Calculated properties

Pt₃Ge (Imma, #74) was studied in HSE06 hybrid DFT, where its volume equals 15.2 Å³/atom.
C8H5ClN2O6 (P-1) was studied in r2SCAN+D3(BJ), where its volume equals 10.8 Å³/atom. Measurements on it find a volume of 11.34 Å³/atom (93 K, diffraction).
Ti₂InTe₄ (P2/m, #10) was studied in MACE-MPA-0 (machine-learned potential), where its volume equals 31.1 Å³/atom.
Within PET-MAD-S 1.6 (machine-learned potential), TlCuCdS₂ (P2/c, #13) is found to have a volume of 24.9 Å³/atom.